Computed values

Calculations on NbTa5C6 in #164 with vdW-DF-cx yield a density of states within about 0.4 eV of the Fermi level of 0.329 states/eV per atom.
Experiment gives MnRu2Sn (Fm-3m) an ordered moment of 3.4 μB (for Mn, 15 K, neutron powder diffraction). Calculations on MnRu2Sn in #123 with r²SCAN yield a density of states within about 0.4 eV of the Fermi level of 0.524 states/eV per atom, a spin polarisation near the Fermi level of 43.17 %, a highest zone-centre vibration of the computed cell of 275.3 cm⁻¹ and a largest spin moment on one atom of 3.775 μB.
Calculations on MgHf2In in #12 with GGA-PBEsol yield a density of states within about 0.4 eV of the Fermi level of 0.824 states/eV per atom and a highest zone-centre vibration of the computed cell of 271.0 cm⁻¹.
With r²SCAN, we obtain for TiOs in R-3m a density of states within about 0.4 eV of the Fermi level of 0.177 states/eV per atom.
With r²SCAN, we obtain for Ga7P2Bi3Sb2 in #160 a density of states within about 0.4 eV of the Fermi level of 0.071 states/eV per atom.
Calculations on Ir2SnGeTe8 in #2 with rMS-RPBEl yield a density of states within about 0.4 eV of the Fermi level of 0.430 states/eV per atom.
Calculations on FeRu2Co3Ga6 in #12 with HSE06 yield a density of states within about 0.4 eV of the Fermi level of 0.279 states/eV per atom and an energy of mixing from FeCoGa2 and RuCoGa2 in the P4/mmm structure of 97.85 meV/atom.
With HSE06, we obtain for HfTi4ZrN6 in #123 a density of states within about 0.4 eV of the Fermi level of 0.298 states/eV per atom.
Calculations on Hf6TeSe3 in #38 with HSE12s yield a density of states within about 0.4 eV of the Fermi level of 0.290 states/eV per atom.
Calculations on Sn2Te2Se in #12 with LDA yield a density of states within about 0.4 eV of the Fermi level of 0.478 states/eV per atom.
Calculations on MgAl2B6 in #166 with GGA-PBEsol yield a density of states within about 0.4 eV of the Fermi level of 0.106 states/eV per atom, a shear modulus (Hill average) of 132.8 GPa, a Young's modulus (Hill average) of 320.5 GPa, a highest zone-centre vibration of the computed cell of 950.5 cm⁻¹, an energy of mixing from AlB2 and MgB2 in the P6/mmm structure of -33.83 meV/atom and a Poisson's ratio (Hill average) of 0.206.
Calculations on Mn6InGaC2 in #225 with GGA-PBEsol yield a density of states within about 0.4 eV of the Fermi level of 0.905 states/eV per atom, a spin polarisation near the Fermi level of -28.59 %, a shear modulus (Hill average) of 132.4 GPa, a Young's modulus (Hill average) of 333.4 GPa, a highest zone-centre vibration of the computed cell of 707.3 cm⁻¹ and a largest spin moment on one atom of 1.276 μB.
With GGA-PBEsol, we obtain for LaZn2 in P6/mmm a density of states within about 0.4 eV of the Fermi level of 0.814 states/eV per atom and a highest zone-centre vibration of the computed cell of 175.3 cm⁻¹.
With HSE06, we obtain for Hf2NiGa3 in #166 a density of states within about 0.4 eV of the Fermi level of 0.529 states/eV per atom.
Calculations on AlIn2P3 in P6322 with GGA-PBEsol yield a density of states within about 0.4 eV of the Fermi level of 0.335 states/eV per atom and a highest zone-centre vibration of the computed cell of 298.9 cm⁻¹.
With r²SCAN-L, we obtain for Ta2ZrTiSi2 in #12 a density of states within about 0.4 eV of the Fermi level of 0.621 states/eV per atom.
Calculations on Lu3S4 in #12 with HSE12s yield a density of states within about 0.4 eV of the Fermi level of 0.204 states/eV per atom.
With r²SCAN, we obtain for La3Sc2P4As in Immm a density of states within about 0.4 eV of the Fermi level of 0.119 states/eV per atom, a highest zone-centre vibration of the computed cell of 318.4 cm⁻¹ and an energy of mixing from La5P4As and Sc5P4As in the Immm structure of 127.1 meV/atom.
With r²SCAN+SOC, we obtain for Lu2HfN3 in #164 a density of states within about 0.4 eV of the Fermi level of 0.166 states/eV per atom.
Calculations on Eu2Mg4AgAu in #38 with r²SCAN yield a density of states within about 0.4 eV of the Fermi level of 1.640 states/eV per atom, a spin polarisation near the Fermi level of 69.79 %, a shear modulus (Hill average) of 22.37 GPa, a Young's modulus (Hill average) of 56.84 GPa, a highest zone-centre vibration of the computed cell of 233.5 cm⁻¹ and a largest spin moment on one atom of 6.930 μB.
With HSE06, we obtain for YNiB2 in #38 a density of states within about 0.4 eV of the Fermi level of 0.354 states/eV per atom, a shear modulus (Hill average) of 63.92 GPa, a Young's modulus (Hill average) of 165.6 GPa, a highest zone-centre vibration of the computed cell of 1052 cm⁻¹, a Poisson's ratio (Hill average) of 0.295 and a longitudinal speed of sound in a polycrystal of 6.517 km/s.
With r²SCAN+SOC, we obtain for ZrPdAuAl in #44 a density of states within about 0.4 eV of the Fermi level of 0.432 states/eV per atom.
Calculations on Mg6Ti2NbPb3 in C2/m with LDA yield a density of states within about 0.4 eV of the Fermi level of 0.701 states/eV per atom and an energy of mixing from Mg2TiPb and Mg2NbPb in the P4/mmm structure of -2.151 meV/atom.
With r²SCAN+rVV10, we obtain for Pd3FeAg2 in #123 a density of states within about 0.4 eV of the Fermi level of 0.486 states/eV per atom, a spin polarisation near the Fermi level of -40.72 % and a largest spin moment on one atom of 3.463 μB.
With HSE12s, we obtain for Ag3Y6Al2In in #71 (on the lattice of Mg3Y6Al2In) a density of states within about 0.4 eV of the Fermi level of 0.523 states/eV per atom.
Calculations on AuCu4InSn2 in #25 with GGA-PBEsol yield a density of states within about 0.4 eV of the Fermi level of 0.413 states/eV per atom and a highest zone-centre vibration of the computed cell of 247.7 cm⁻¹.
With LDA, we obtain for La6Zr3O2 in #139 a density of states within about 0.4 eV of the Fermi level of 1.353 states/eV per atom.
With optPBE-vdW, we obtain for Pd3Pt2AuIn6 in #71 a density of states within about 0.4 eV of the Fermi level of 0.347 states/eV per atom.
Calculations on Ta9Sn2Pb in C2/m with GGA-PBEsol yield a density of states within about 0.4 eV of the Fermi level of 0.690 states/eV per atom.
Calculations on Ba3SrMg4 in Im-3m with HSE06 yield a density of states within about 0.4 eV of the Fermi level of 0.844 states/eV per atom, a shear modulus (Hill average) of 12.32 GPa, a Young's modulus (Hill average) of 29.63 GPa, a highest zone-centre vibration of the computed cell of 154.9 cm⁻¹, an energy of mixing from BaMg and SrMg in the Pmma structure of 7.482 meV/atom and a Poisson's ratio (Hill average) of 0.203.
With r²SCAN+D3(BJ)-ATM, we obtain for V2Rh2ZnIn in #99 (remark: doubtful) a density of states within about 0.4 eV of the Fermi level of 0.811 states/eV per atom.
With GGA-PBEsol, we obtain for Ti6Ru2CoNiCu2 in I4mm a density of states within about 0.4 eV of the Fermi level of 0.956 states/eV per atom, a shear modulus (Hill average) of 60.54 GPa, a Young's modulus (Hill average) of 163.6 GPa, a highest zone-centre vibration of the computed cell of 302.5 cm⁻¹, a Poisson's ratio (Hill average) of 0.351 and a longitudinal speed of sound in a polycrystal of 5.961 km/s.